LaMnFeSi2 [I-4m2] / r2SCAN meta-GGA / shear elastic modulus 72 GPa / modulus of elasticity 172 GPa
SrGa2O4 [P63] / r2SCAN meta-GGA / mean atomic volume 14.6 Å³/atom; vs experiment: SrGa2O4 (P21/c): volume 14.42 Å³/atom (diffraction)
Mg2Ga2SeS4 [P-3m1] / HSE06+D3 / E_form -1.17 eV atom⁻¹
6H-BaTiO3 / HSE06 hybrid DFT / calculated minimum direct energy gap 3.36 eV / ρ 5.92 g/cm3 / formation energy ΔEcp relative to the most competing phases 5 meV atom⁻¹; vs experiment: density 5.806 g/cm³ (hexagonal); BaTiO3 (tetragonal, P4mm): smallest direct gap 3.13 eV (single crystal, 298 K, from k^2 extrapolation, optical absorption edge)
HfTi2C3 [Immm] / r2SCAN, from the optical spectrum / ħω_p (Drude) 3.68 eV
ThCo2Ge2 [I4/mmm] / r2SCAN meta-GGA / B0 143 GPa
Ca2CuIn3 [Cm] / phonons alone in r2SCAN, at 300 K / r2SCAN electron mean free path at room temperature, including any spin-orbit correction 8.3 nm / phonon contribution to the electrical resistivity at room temperature 28.26 μΩ·cm
ordered Hf0.5Ti0.5C [R-3m] / r2SCAN+rVV10 / magnetic moment per atom 0.00 Bohr magnetons per atom
Y2HfN3 [P-3m1] / r2SCAN meta-GGA / mean atomic volume 13.4 Å³/atom
L10 NiCu [P4/mmm] / Meep, on r2SCAN / wire-grid polarizer extinction ratio at 248 nm 22.5 dB / wire-grid transmission for the passed polarisation at 248 nm 44 %
chalcopyrite MgSnP2 / Boltzmann equation in r2SCAN / fractional contribution of intermode tunnelling to κph at room temperature from the phonon Boltzmann equation in r2SCAN 1.00 % / anisotropy factor κ_lat(max)/κ_lat(min) at room temperature from the BTE with the r2SCAN meta-GGA 1.16 / lattice contribution to the thermal conductivity along the least conducting axis at room temperature, calculated by solving the BTE with the r²SCAN functional 18.48 W m-1 K-1 / r2SCAN BTE mode-averaged phonon linewidth normalized by frequency at room temperature 0.70 % / Tr(κL)/3 at room temperature from DFT (r2SCAN) and the Boltzmann transport equation 19.48 W m-1 K-1
MgZnTeS [R3m] / strained cells' levels (r2SCAN, without spin-orbit coupling) / valence-band deformation potential 3.1 eV